Calculated properties

At the r²SCAN+SOC level, monoclinic IrSi in P2_1/c shows a V/N of 13.8 Å3/atom. As measured, IrSi (Pnma) has a volume of 13.99 Å³/atom (diffraction). At the r²SCAN-L level, hexagonal LaCO3F in P-62m shows a V/N of 12.4 Å3/atom.